Calculated properties

- Cu2CoSiSe2Te2 [C2]: PET-OMat-S (machine-learned potential) (remark: not the ground state) Voigt–Reuss–Hill shear modulus 20.48 GPa, Young's modulus (Voigt–Reuss–Hill average) 54.82 GPa, polycrystalline Poisson's ratio ν (Hill average) 0.338, polycrystalline longitudinal sound velocity 3.906 km s⁻¹, polycrystalline shear wave velocity 1.931 km s⁻¹, Θ$_D$ (elastic) 224.6 K
- PbSnSSe [R3m]: r2SCAN formation energy -0.5 eV/atom
- Ta$_2$CN [Cmc2$_1$]: LDA volume per atom 11 Å³ per atom
- Ca$_2$NH [R$\bar{3}$m]: DD-RSH-CAM calculated bandgap 3.6 eV
- CdZn$_5$S$_4$Se$_2$ [P3m1]: PET-OMat-S (machine-learned potential) volume per atom 22 Å³ per atom
- Co$_2$AlSi$_2$ [P$\bar{3}$m1], (0001)-plane biaxial strain: +3%, cell clamped out of plane: LDA D(E) averaged from about 0.2 eV below to about 0.2 eV above E$_F$ 0.326 states/eV per atom, strain energy 27.54 meV/atom, ⟨σ$_∥$⟩ (tension positive) 11.59 GPa
- anti-Ruddlesden-Popper Ca4Sb2O [I4/mmm]: r2SCAN volume per atom 26 Å³ per atom; vs experimental value: volume = 25.53 Å³/atom (diffraction)
- In$_4$GaAl$_3$As$_8$ [P$\bar{4}$m2]: PET-OMat-S (machine-learned potential) elastic constant C$_{44}$ 39.90 GPa, polycrystalline Poisson's ratio ν (Hill average) 0.266, H$_V$ (empirical estimate) 4.641 GPa, polycrystalline longitudinal sound velocity 4.510 km s⁻¹, polycrystalline shear wave velocity 2.545 km s⁻¹, Θ$_D$ (elastic) 282.9 K
- Nb5Pb [Cmmm]: PET-OMAD-S (machine-learned potential) volume per atom 18 Å³ per atom
- TaSn$_3$S$_4$Se$_4$ [P3m1]: HSE06+D3(BJ) D(E) averaged from about 0.4 eV below to about 0.4 eV above E$_F$ 0.217 states/eV per atom
- Sc2InAlN4 [C2/m], -2.4% uniaxial strain along [100]: PBEsol volume per atom 11 Å³ per atom
- HfZrMoPt [P4mm]: SevenNet-0 (machine-learned potential) frequency of the lowest Γ-point optical mode (negative values denote imaginary frequencies) 64.17 1/cm
- AlBN2 [Pmc21]: vdW-DF3-opt2 volume per atom 8 Å³ per atom
- HgZnSn2Sb4 [I-4]: r²SCAN+D3(BJ)-ATM volume per atom 33 Å³ per atom
- AgBiF$_4$ [I4$_1$/amd]: r2SCAN frequency of the lowest Γ-point optical mode (negative values denote imaginary frequencies) 59.45 1/cm, relative permittivity ε$_r$ (electronic contribution, averaged over directions) 3.181, mean long-wavelength refractive index 1.784, Δn (n$_e$ − n$_o$) 0.027
- Ba2Cd2P2O [I4/mmm], on the lattice of Ba2Sr2P2O: r2SCAN D(E) averaged from about 0.2 eV below to about 0.2 eV above E$_F$ 0.226 states/eV per atom
- tetragonal copper nitroprusside (FeCuC$_5$N$_6$O), -2.4% (001) biaxial strain: PBEsol largest on-site spin moment 0.633 μ_B, strain energy 13.97 meV/atom, ⟨σ$_∥$⟩ (tension positive) -5.119 GPa
- W$_2$O$_2$IBr$_3$ [P1]: LDA volume per atom 21 Å³ per atom
- B$_4$N$_3$P [Cm], -0.5% (001) biaxial strain: vdW-DF2 volume per atom 8 Å³ per atom
- Sr$_2$TeBrCl [P3m1]: LDA (remark: doubtful: it includes the strain energy of another functional's geometry) energy of mixing ΔE$_{mix}$ (reference states: Sr$_2$TeBr$_2$ and Sr$_2$TeCl$_2$, both in space group P$\bar{3}$m1) 6.775 meV/atom
- CaIn$_2$Te$_4$ [I4/m]: PBEsol frequency of the lowest Γ-point optical mode (negative values denote imaginary frequencies) -55.36 1/cm, relative permittivity ε$_r$ (electronic contribution, averaged over directions) 9.851, mean long-wavelength refractive index 3.139
- In$_4$SiGeS$_2$Te$_4$ [Amm2], under an applied pressure of 1.5 GPa: PBEsol D(E) averaged from about 0.4 eV below to about 0.4 eV above E$_F$ 0.391 states/eV per atom
- Y$_2$S$_3$ [C2/c]: r2SCAN volume per atom 26 Å³ per atom; vs experimental value: Y2S3 (P21/m): volume = 23.57 Å³/atom (293 K, diffraction)
- YInSe3 [R3c]: PBEsol (remark: doubtful) static dielectric constant κ 22
- CsMgN$_3$O$_6$ [R3]: r²SCAN+D4 (remark: doubtful) hole effective mass m$_h$* harmonically averaged over directions 4.398 m₀
- TlScF$_6$ [R$\bar{3}$]: HSE06 (remark: doubtful: two programs disagree under PBEsol) volume per atom 17 Å³ per atom
- Hf$_2$Sn [I4/mmm], fixed Ti$_2$Sn cell: rSCAN D(E) averaged from about 0.2 eV below to about 0.2 eV above E$_F$ 0.389 states/eV per atom, average band velocity magnitude at E$_F$ 3.740 10⁵ m/s
- BaSr4Mg [P4/mmm]: HSE03 volume per atom 52 Å³ per atom
- HgZnSe$_2$ [Pmc2$_1$]: WC calculated bandgap 0.0 eV
- Rb$_2$K$_3$NaF$_6$ [C2]: r2SCAN formation energy -2.8 eV/atom
- CdZn3SeTeS2 [Pmm2]: PET-OMat-S (machine-learned potential) volume per atom 25 Å³ per atom
- Na$_2$RaSnSe$_4$ [I$\bar{4}$2m]: PBEsol+SOC m$_e$* 0.21 m₀